Calculated properties

When hexagonal ErPdSb (No. 186) is calculated with r2SCAN+rVV10 (remark: 4f moments left out), the net magnetic moment μ is 0.0 μB per atom. When rhombohedral BeN2W (No. 160) is calculated with DFT-PBE, the net magnetic moment μ is 0.0 μB per atom. We ran DFT-HSE06 on rhombohedral In4S8Sn (No. 160) and found that its net magnetic moment μ is 0.0 μB per atom. We ran DFT-r2SCAN on orthorhombic B6EuTaW (No. 44) (remark: the magnetic order is undecided) and found that its net magnetic moment μ is 0.0 μB per atom. When cubic Cl6Na2Re (No. 225) is calculated with r2SCAN+rVV10, the net magnetic moment μ is 0.0 μB per atom. We ran r2SCAN+rVV10 on hexagonal CaHgSn (No. 194) and found that its net magnetic moment μ is 0.0 μB per atom. When tetragonal Au2C4N4Sr (No. 123) is calculated with DFT-r2SCAN, the net magnetic moment μ is 0.0 μB per atom. We ran r2SCAN+U on LuVF6 (Imma) (remark: the magnetic order is undecided) and found that its net magnetic moment μ is 0.2 μB per atom. We ran DFT-HSE06 on monoclinic La2MnNiO6 and found that its net magnetic moment μ is 0.5 μB per atom. Experiment gives it a net moment of 0.495 μB/atom (roughly, at 5 K, from the saturation magnetisation, on a polycrystal). When orthorhombic IrNiRe (No. 40) is calculated with DFT-r2SCAN, the net magnetic moment μ is 0.0 μB per atom. We ran DFT-r2SCAN on orthorhombic BaCuO6Si2 (No. 63) and found that its net magnetic moment μ is 0.0 μB per atom. When rhombohedral CeLu2O6W (No. 146) is calculated with DFT-r2SCAN, the net magnetic moment μ is 0.0 μB per atom. When tetragonal N2NiTi (No. 141) is calculated with DFT-r2SCAN, the net magnetic moment μ is 0.0 μB per atom. We ran DFT-PBE on rock-salt HoN (remark: 4f moments left out) and found that its net magnetic moment μ is 0.0 μB per atom. When it is measured, the saturation moment per atom is 4.6 μB (0 K). We ran DFT-r2SCAN on orthorhombic Ag2F6Rb (No. 41) and found that its net magnetic moment μ is 0.0 μB per atom. When cubic Ba2GaO6Sb (No. 225) is calculated with DFT-r2SCAN, the net magnetic moment μ is 0.0 μB per atom. When monoclinic FeLuMnO4 (No. 11) is calculated with DFT-r2SCAN, the net magnetic moment μ is 0.0 μB per atom. We ran r2SCAN+rVV10 on orthorhombic AuHgIS (No. 49) and found that its net magnetic moment μ is 0.0 μB per atom. When monoclinic Cs4CuO3 (No. 12) is calculated with DFT-r2SCAN, the net magnetic moment μ is 0.0 μB per atom. We ran DFT-r2SCAN on NbRuSi (P-62m) and found that its net magnetic moment μ is 0.0 μB per atom. When monoclinic BrCl2Te6 (No. 8) is calculated with HSE06+D3, the net magnetic moment μ is 0.0 μB per atom. We ran DFT-r2SCAN on LiY2Pt2Pb2 (P-4m2) and found that its net magnetic moment μ is 0.0 μB per atom. When hexagonal F5HgLa (No. 187) is calculated with DFT-r2SCAN, the net magnetic moment μ is 0.0 μB per atom. We ran DFT-PBE on Li4TeO5 (P-1) and found that its net magnetic moment μ is 0.0 μB per atom. We ran DFT-r2SCAN on monoclinic C2FeKN2 (No. 8) (remark: the magnetic order is undecided) and found that its net magnetic moment μ is 0.5 μB per atom. When trigonal CdMg2Sb2 (No. 156) is calculated with DFT-HSE06, the net magnetic moment μ is 0.0 μB per atom. When CrAsO4 (Pnma) is calculated with DFT-r2SCAN, the net magnetic moment μ is 0.0 μB per atom. We ran r2SCAN+U on Li2Ag2Cr5O10 (P-3m1) (remark: the magnetic order is undecided) and found that its net magnetic moment μ is 0.4 μB per atom. We ran r2SCAN+D4 on monoclinic Cl4Te2W (No. 8) and found that its net magnetic moment μ is 0.0 μB per atom. We ran r2SCAN+rVV10 on hexagonal BeNSSc (No. 186) and found that its net magnetic moment μ is 0.0 μB per atom. When tetragonal Cl3MoO (No. 113) is calculated with r2SCAN+rVV10, the net magnetic moment μ is 0.0 μB per atom. We ran r2SCAN+rVV10 on tetragonal Cu2O4PdTl (No. 139) and found that its net magnetic moment μ is 0.0 μB per atom.